At the an estimate of Ce³⁺'s light (PBEsol ΔSCF and a learned potential's force constants, scaled to measurement) level, strontium lutetium oxide (#62) shows an estimated Ce³⁺ 5d–4f photoluminescence (PL) energy of 2.42 eV.

According to r2SCAN, the double perovskite Ba2MgMoO6(110) surface has a surface energy γ of 1.10 J m-2.

According to r2SCAN, with faces that a learned potential relaxed and DFT didn't, MgSn2O5 (magnesium tin oxide) (#63) has a 5 nm particle formation energy from slabs optimized with a machine learning potential rather than DFT of -1.960 eV/atom.

According to HSE06, barium tetragermanate (#150) has a calculated minimum direct band gap of 5.20 eV and a calculated band gap with SOC of 5.20 eV.

According to r2SCAN, GeVO2 (#166) has a shear modulus of elasticity of 64 GPa and a Young's modulus (Y) of 166 GPa.

At the r2SCAN level, the ditantalum nitride(221) surface (#136) shows a work function φ of 3.67 eV.

According to r2SCAN, the Sc-Mg-Ni compound ScMgNi (#63) has a ρ of 3.81 g/cm^3, an energy relative to competing phases of 5 meV/atom, an E_coh of 3.78 eV/atom and a N(EF) of 0.63 per eV per atom.

According to r2SCAN+U, PbMg24Zn4Ni3O32 (I4/mmm) (remark: the magnetic order is undecided) has a magnetic moment per atom of 0.03 μ_B/atom.